Computed values

- HfO2 (P42/nmc), -0.8% biaxial strain in the (001) plane: SevenNet-l3i5 (machine-learned potential) volume 11 Å³ per atom; vs observed: unstrained HfO2 (P21/c): volume 11.53 Å³/atom (diffraction)
- cubic perovskite PbSnO3: DFT-LDA (remark: doubtful) volume 13 Å³ per atom; vs observed: PbSnO3 (Fd-3m): volume 15.39 Å³/atom (diffraction)
- MgZn2O3 (Cmc21), -1.5% biaxial strain in the (001) plane: GGA-PBEsol volume 12 Å³ per atom
- orthorhombic Pb2FeTaO6 (Pmm2, No. 25), +1% equibiaxial strain in (010): GGA-PBE (remark: not the ground state) volume 14 Å³ per atom
- cubic ZrOS (F-43m, No. 216): WC volume 16 Å³ per atom; vs observed: ZrOS (P213): volume 15.40 Å³/atom (diffraction)
- monoclinic CoPdTe4 (P2/m, No. 10), -2.4% equibiaxial strain in (001): DFT-LDA volume 22 Å³ per atom
- NbRu (P4/mmm), -1.2% uniaxial strain along [110]: PET-OMat-S (machine-learned potential) volume 16 Å³ per atom; vs observed: unstrained NbRu (P4/mmm): volume 15.21 Å³/atom (diffraction)
- rhombohedral LiF2H (R-3m, No. 166), -1% equibiaxial strain in (0001): GGA-PBE volume 9 Å³ per atom
- orthorhombic PdNiGe2 (Pmc21, No. 26), -4.5% equibiaxial strain in (001): GGA-PBEsol volume 14 Å³ per atom
- monoclinic Ag2ZnO2 (P21/c, No. 14), -2% equibiaxial strain in (100): PET-OMat-S (machine-learned potential) volume 15 Å³ per atom
- rhombohedral ordered Cd0.5Zn0.5O (R3m, No. 160), +1% equibiaxial strain in (11-20): PBE+D4 volume 14 Å³ per atom
- orthorhombic ordered Zn0.5Hg0.5Se0.5Te0.5 (Pmm2, No. 25): GGA-PBE volume 30 Å³ per atom
- rhombohedral Y3Pt4 (R-3, No. 148): r²SCAN volume 21 Å³ per atom
- monoclinic InGa5N6 (Cm, No. 8), +3% [001] uniaxial strain: GGA-PBEsol volume 12 Å³ per atom
- rhombohedral GeSb2Se2Te2 (R-3m, No. 166), at p = 4 GPa: MACE-MPA-0 (machine-learned potential) volume 25 Å³ per atom
- tetragonal KLi2PS4 (I-42m, No. 121): MACE-MPA-0 (machine-learned potential) volume 22 Å³ per atom
- Sn2ZrTiO6 (P4/mmm), at 4 GPa: GGA-PBEsol volume 13 Å³ per atom
- monoclinic TiMoH (Cm, No. 8), -1% [001] uniaxial strain: PET-OMAD-S (machine-learned potential) volume 11 Å³ per atom
- SrAl2ZrO6 (R32), at 12 GPa: PET-MAD-S 1.6 (machine-learned potential) volume 10 Å³ per atom
- hexagonal NaNiO2 (P63/mmc, No. 194): MACE-MPA-0 (machine-learned potential) volume 12 Å³ per atom; vs observed: NaNiO2 (C2/m): volume 9.98 Å³/atom (diffraction)
- rhombohedral ordered ZnIn0.5Al1.5O4 (R-3m, No. 166): r²SCAN volume 10 Å³ per atom
- cubic HfCo2 (Fd-3m, No. 227): GGA-PBE volume 14 Å³ per atom; vs observed: volume 13.68 Å³/atom (diffraction)
- cubic ZnSe: MACE-MPA-0 (machine-learned potential) volume 24 Å³ per atom; vs observed: volume 22.76 Å³/atom (diffraction)
- trigonal Ge2Ga2Te5 (P-3m1, No. 164), -2.4% equibiaxial strain in (0001): r2SCAN+rVV10 volume 26 Å³ per atom